NaLiB2N2H10 [P-1]
functional: HSE
computed smallest valence-to-conduction band separation at the same k-point: 5.72 eV

spinel cadmium indium oxide [Fd-3m]
functional: HSE
computed smallest valence-to-conduction band separation at the same k-point: 2.65 eV

Li2SnS3 [C2/c]
functional: HSE
computed smallest valence-to-conduction band separation at the same k-point: 2.37 eV
computed band-gap energy (incl. SOC): 2.32 eV
observed: band gap 2.38 eV

P4S10 (phosphorus(V) sulfide) [P-1]
functional: HSE
computed smallest valence-to-conduction band separation at the same k-point: 3.38 eV

lanthanum gallium oxide La3GaO6 [Cmc2_1]
functional: HSE
computed smallest valence-to-conduction band separation at the same k-point: 5.62 eV
computed band-gap energy (incl. SOC): 5.47 eV

Si2Se [Cmcm]
functional: HSE
computed smallest valence-to-conduction band separation at the same k-point: 0.50 eV

silver iron fluoride AgFeF5 [C2/c]
functional: HSE
computed smallest valence-to-conduction band separation at the same k-point: 3.01 eV

cadmium zinc sulfide Cd2ZnS3 [Imm2]
functional: HSE
computed smallest valence-to-conduction band separation at the same k-point: 2.37 eV
computed band-gap energy (incl. SOC): 2.35 eV

monoclinic argentic oxide
functional: HSE
computed smallest valence-to-conduction band separation at the same k-point: 1.09 eV

magnesium cadmium sulfide MgCdS2 [P-4m2]
functional: HSE
computed smallest valence-to-conduction band separation at the same k-point: 3.19 eV

palmierite-type tribasic barium phosphate
functional: HSE
computed smallest valence-to-conduction band separation at the same k-point: 7.02 eV
volumetric mass density: 5.19 g/cc
observed: density 5.25 g/cm³

copper gallium tin sulfide CuGaSnS4 [I-4]
functional: HSE
computed smallest valence-to-conduction band separation at the same k-point: 2.12 eV

sodium gallium tin nitride NaGaSn2N4 [I-42m]
functional: HSE
computed smallest valence-to-conduction band separation at the same k-point: 1.58 eV
computed band-gap energy (incl. SOC): 1.57 eV

MgGa2GeN4 [I-42m]
functional: HSE
computed smallest valence-to-conduction band separation at the same k-point: 3.40 eV
computed band-gap energy (incl. SOC): 3.40 eV

perovskite calcium metastannate
functional: HSE
computed smallest valence-to-conduction band separation at the same k-point: 4.28 eV

cesium gold telluride CsAuTe [Pmma]
functional: HSE06+D3
computed smallest valence-to-conduction band separation at the same k-point: 1.76 eV
computed band-gap energy (incl. SOC): 1.61 eV
volumetric mass density: 6.83 g/cc
energy relative to the most stable decomposition products: 6 meV/atom

CdGaSbS [Pmn2_1]
functional: r2SCAN+rVV10
computed smallest valence-to-conduction band separation at the same k-point: 0.63 eV

Ba4Si3Br2 [P21/c]
functional: HSE
computed smallest valence-to-conduction band separation at the same k-point: 0.74 eV
computed band-gap energy (incl. SOC): 0.69 eV

Na3AsS4 (sodium tetrathioarsenate) [I-43m]
functional: HSE
computed smallest valence-to-conduction band separation at the same k-point: 2.69 eV

SnVO4 [Cmmm]
functional: HSE
computed smallest valence-to-conduction band separation at the same k-point: 2.90 eV
volumetric mass density: 5.98 g/cc
energy relative to the most stable decomposition products: 25 meV/atom

Ba2V3O9 [P21]
functional: HSE
computed smallest valence-to-conduction band separation at the same k-point: 3.29 eV

La2Ti2O7 (lanthanum dititanate) [Cmc2_1]
functional: HSE
computed smallest valence-to-conduction band separation at the same k-point: 4.62 eV
observed: La2Ti2O7 (P21): optical gap 4.0 eV

CsNa3P4O12·4H2O [Imm2]
functional: HSE
computed smallest valence-to-conduction band separation at the same k-point: 7.29 eV

CdZn4Se4S [Imm2]
functional: HSE
computed smallest valence-to-conduction band separation at the same k-point: 2.30 eV

cesium telluride Cs2Te2 [P6_3/mmc]
functional: r²SCAN
computed smallest valence-to-conduction band separation at the same k-point: 1.23 eV

ilmenite silver metaantimonate [R-3]
functional: HSE
computed smallest valence-to-conduction band separation at the same k-point: 1.85 eV
observed: AgSbO3 (Fd-3m): band gap 2.3 eV (powder, spectroscopic ellipsometry)

potassium sodium cadmium oxide KNaCdO2 [C2/c]
functional: HSE
computed smallest valence-to-conduction band separation at the same k-point: 2.53 eV

HgCr2S4 [Fd-3m]
functional: r²SCAN
computed smallest valence-to-conduction band separation at the same k-point: 0.50 eV
observed: optical gap 1.4 eV (spinel, 298 K)

sodium manganese sulfide Na2Mn2S3 [C2/c]
functional: HSE
computed smallest valence-to-conduction band separation at the same k-point: 3.53 eV

sodium magnesium vanadium oxide NaMgVO4 [Cmcm]
functional: HSE
computed smallest valence-to-conduction band separation at the same k-point: 5.33 eV

yttrium nickel aluminum sulfide Y3NiAlS7 [P6_3]
functional: HSE
computed smallest valence-to-conduction band separation at the same k-point: 2.95 eV

C3H8S2 [P2_1/c]
functional: r2SCAN+D4
computed smallest valence-to-conduction band separation at the same k-point: 4.32 eV